DFT results

DFT (PBE) gives In3Al3P4As2 (No. 8) (in the In3Ga3P4As2 lattice) a theoretical band gap of 1.13 eV.
MEAM (force field) predicts that Fe4Co3Ni (No. 65) has a shear modulus (Hill average) of 69.18 GPa, a Young's modulus (Hill average) of 186.8 GPa, a Poisson's ratio (Hill average) of 0.351, a longitudinal speed of sound in a polycrystal of 6.056 km/s, a transverse speed of sound in a polycrystal of 2.905 km/s and an elastic Debye temperature of 429.4 K.
rev-vdW-DF2 predicts that SbAlO3 (No. 99) (at a pressure of 1 GPa) has a volume of 11.4 Å³ per atom.
rev-vdW-DF2 predicts that ordered Hf0.5Ti0.5Ge (No. 59) has a density of states within about 0.4 eV of the Fermi level of 0.468 states/eV per atom.
DFT-LDA gives δ-WN (P-6m2) (-0.8% uniaxial strain along [1-100]) (remark: without LO-TO splitting) a top optical phonon of 509 cm⁻¹.
SevenNet-0 (machine-learned potential) predicts that ordered CuS0.5Se0.5 (No. 187) has a lowest optical phonon at the zone centre (negative if imaginary) of -74.13 cm⁻¹.
PET-OMat-S (machine-learned potential) gives MgCd2SeTe2 (No. 156) a shear modulus (Hill average) of 13.91 GPa, a Young's modulus (Hill average) of 37.04 GPa, an elastic constant C11 of 58.96 GPa, an elastic constant C12 of 27.39 GPa, an elastic constant C13 of 23.45 GPa and an elastic constant C33 of 62.40 GPa.
DFT (PBE) predicts that Nb3Fe2Ga6 (Pmmn) has an energy of formation of -0.25 eV per atom.
DFT (PBE) gives a sheet of AgCl an electron affinity of 4.67 eV.
DFT (PBEsol) gives ThMg2 (Fd-3m) a density of states within about 0.2 eV of the Fermi level of 0.893 states/eV per atom, a shear modulus (Hill average) of 19.73 GPa, a Young's modulus (Hill average) of 52.64 GPa, an elastic constant C11 of 88.90 GPa, an elastic constant C12 of 34.79 GPa and an elastic constant C44 of 15.94 GPa.
RPBE predicts that MnZnS2 (Cm) (+1% biaxial strain in the (001) plane, other dimensions held) has a largest spin moment on one atom of 4.067 μB.
MACE-MPA-0 (machine-learned potential) gives In3Ga2AlSb6 (No. 8) a bulk modulus of 45 GPa.
MACE-MPA-0 (machine-learned potential) predicts that ordered Ba0.5Sr0.5Ga2 (No. 47) has a shear modulus (Hill average) of 26.83 GPa and a Young's modulus (Hill average) of 64.37 GPa.
SCAN predicts that ordered Cd0.5Zn0.5S0.5Se0.5 (No. 8) (biaxial ε_∥ = +3%, (010) plane) has a hole mass (harmonic mean over directions) of 0.344 m_e.
vdW-DF-C09 predicts that CoNi3Si8 (No. 12) has a volume of 13.1 Å³ per atom.
rSCAN predicts that a 2D sheet of ordered Hf0.5Zr0.5SeTe0.75S0.25 (uniaxially strained by +2% along a shortest lattice vector) has a theoretical band gap of 0.33 eV.
DFT (PBEsol) gives Mo3Ru3P2 (No. 6) a volume of 14.0 Å³ per atom.
DFT (PBEsol) predicts that Ta3VSe10 (No. 8) has a lattice constant a of 12.30 Å, a lattice constant b of 6.588 Å, a lattice constant c of 10.94 Å, a density of 5.835 g/cm³, a mean distance to the nearest neighbour of 2.394 Å and a β of the conventional cell of 117.3 °.
DFT (PBEsol) predicts that YSc2InN4 (No. 119) (-2% uniaxial deformation along [001]) has a mean transverse strain of 0.539 %.
r2SCAN meta-GGA gives a 2D sheet of ordered MoS0.5Se1.5 (biaxial strain ε_∥ = -1.5%) a mean distance to the nearest neighbour of 2.458 Å, a height between the outermost atoms of 3.398 Å, a shortest distance from Mo to its first shell of neighbours of 2.393 Å and a longest distance from Mo to its first shell of neighbours of 2.530 Å.
DFT (PBE) predicts that Hf3Ta5Si8 (No. 6) has a mean distance from the Ta site to its 7 nearest neighbours of 2.677 Å.
GFN1-xTB (tight binding) predicts that C3Si (No. 156) has a theoretical smallest direct gap of 3.071 eV.
r2SCAN meta-GGA gives TiCoCu2 (No. 99) (remark: doubtful: it includes the strain energy of another functional's geometry) an energy of formation of -0.04 eV per atom.
WC gives YScInN3 (No. 44) a mean electron mass of 0.37 electron masses.
DFT (PBE) gives K2ClBr (R-3m) (+3% uniaxial strain along [11-20]) a volume of 35.0 Å³ per atom.
vdW-DF-cx predicts that PbGe2SnTe5 (No. 156) (P3m1 ordering, 20% unlike pairs) has a theoretical band gap of 0.00 eV.
Stillinger-Weber (force field) predicts that Cd2ZnTe3 (No. 8) (-0.5% uniaxial deformation along [001]) has an energy relative to the unstrained cell of 0.144 meV/atom and a uniaxial stress, positive in tension of -0.279 GPa.
PET-OMat-S (machine-learned potential) gives ordered GaP0.6As0.4 (No. 160) (in the Al5P3As2 lattice) a lowest optical phonon at the zone centre (negative if imaginary) of 46.44 cm⁻¹.
RPBE gives RuMnO4 (Cmmm) (remark: doubtful) a volume of 10.4 Å³ per atom.
PET-OMat-S (machine-learned potential) predicts that WMo2Pt6 (No. 12) has a bulk modulus of 267 GPa.
Experimentally, Pt (Fm-3m) at ambient pressure has a volume of 15.09 Å³/atom (diffraction). r2SCAN meta-GGA gives face-centered cubic platinum (at a pressure of 5 GPa) a volume of 15.1 Å³ per atom.
CHGNet 0.3.0+D3(BJ) (machine-learned potential) gives TaNbO5 (No. 6) (-1.5% uniaxial deformation along [001]) a volume of 14.1 Å³ per atom.